Simulation summary

[DFT-PBEsol] Ba2LiAg3InGe3 (P-4m2): enthalpy of formation = -0.34 eV atom⁻¹
[r2SCAN+rVV10] Cs₂Mn₃Se₄ (Ibam), substitutional Bi on the Mn site (site 1 of 2), sublattice concentration 1/12 (remark: not the ground state; doubtful: it includes the strain energy of another functional's geometry): substitution energy = 2.46 eV
[HSEsol] CdO, (10-10) slab, about 13 Å thick, with sulfur in place of the outermost oxygen: computed smallest valence-to-conduction band gap at the same k-point = 0.156 eV
[AM05] YBiSe (P4/nmm), (100) surface, 6.3 Å film (remark: doubtful): N(E) within ~0.2 eV of EF = 0.762 states/eV per atom
[r2SCAN+rVV10] AgBi₂O₃F (P2₁/m), substitutional Mg on the Ag site, sublattice concentration 1/4: substitution energy = -2.85 eV
[MEAM (force field)] Mn₅Fe₂Ni₃ (P4/mmm): elastic stiffness constant C11 = 129.7 GPa, elastic stiffness constant C12 = 184.9 GPa, elastic stiffness constant C13 = 140.3 GPa, elastic stiffness constant C33 = 192.2 GPa, elastic stiffness constant C44 = 97.20 GPa
[DFT-HSE06] Sr₂Cu₄ZnSi₃ (C222): N(E) within ~0.4 eV of EF = 0.315 states/eV per atom
[DFT (LDA)] Ti₂In (P6₃/mmc), neutral O interstitial, 36-atom supercell, referenced to the pure elements (remark: doubtful: it includes the strain energy of another functional's geometry): E_form = -5.31 eV
[PET-MAD-S 1.6 (machine-learned potential)] Hf₂ZnC (P6₃/mmc) (remark: without LO-TO splitting): highest optical phonon frequency at Γ = 584 1/cm
[PET-OMat-S (machine-learned potential)] HfAu2In (Fm-3m), Zn substituting for In, 1 in 8: substitution energy = -0.27 eV
[DFT-r2SCAN] Rb₃NiO₂, (100) slab, ca. 9 Å thick: magnetic moment = 0.17 Bohr magnetons per atom
[HISS] FePSe (P21/c), (001) surface, 10.6 Å film: computed bandgap = 1.48 eV
[DFT-r2SCAN] (11-20)-oriented LuSF surface (R-3m), thickness t = 7.8 Å: conduction band minimum below the vacuum level = 2.74 eV
[r2SCAN+SOC] Ti4W4C5 (R3m), Hf substituting for Ti (3-fold site), 1 in 8: substitution energy = 0.25 eV
[MACE-MPA-0 (machine-learned potential)] TlIn₄I₅ (Immm): lowest Γ-point phonon frequency excluding acoustic modes (imaginary reported as negative) = 15.66 1/cm
[DFT-r2SCAN] NaLiTa₂Te₄ (C2/m): lattice parameter a = 6.560 Å, b-axis length = 3.789 Å, c-axis length = 15.42 Å, ρ_calc = 7.816 g/cm^3, mean nearest-neighbor separation = 2.864 Å, average distance between Ta and its 6 nearest neighbours = 2.810 Å
[DFT-r2SCAN] Au₇Zn (Fm-3m), substitutional Li on the Zn site, sublattice concentration 1/4: substitution energy = -0.93 eV
[DFT-HSE06] TiCu5Ag3 (Imm2) (remark: doubtful: it includes the strain energy of another functional's geometry): energy of mixing ΔE_mix (reference states: TiCu₈ and TiAg₈, both in space group I4/mmm) = 73.14 meV per atom
[DFT-PBEsol] Zr₃W₃N₄ (C2): lowest Γ-point phonon frequency excluding acoustic modes (imaginary reported as negative) = 111.3 1/cm
[DFT-HSE06] Ga₂AlN₃ (P31m), substitutional Si on the Ga site (site 1 of 2), sublattice concentration 1/12: computed widest band gap in the vicinity of the Fermi level = 3.765 eV, computed occupied-unoccupied gap = 0.000 eV; vs lab value: Ga2AlN3 (alloy, P63mc): band gap = 4.09 eV (film, photoluminescence peak)
[rev-vdW-DF2] VRh₅ (Cmmm) (remark: doubtful: it includes the strain energy of another functional's geometry): enthalpy of formation = -0.27 eV atom⁻¹
[MS-PBEl] Co2P2O7 (P21/c) (remark: not the ground state): magnetic moment = 0.55 Bohr magnetons per atom
[DFT-PBEsol] Sr₃Al₂MoO₉ (P-3m1), neutral vacant O site (next to 1 Al and 1 Mo), cell size N_atoms = 45: total magnetic moment per cell = 2 Bohr magnetons, largest local magnetic moment (spin contribution) = 0.374 Bohr magnetons
[mBEEF] MnVSe₃ (Pm), neutral vacant Se site (next to 3 Mn and 1 V), cell size N_atoms = 30 (remark: doubtful: the cells may be in different spin or electronic states, so their differences needn't come from the stated change): N(E) within ~0.4 eV of EF = 0.397 states/eV per atom, total magnetic moment per cell = 0.032 Bohr magnetons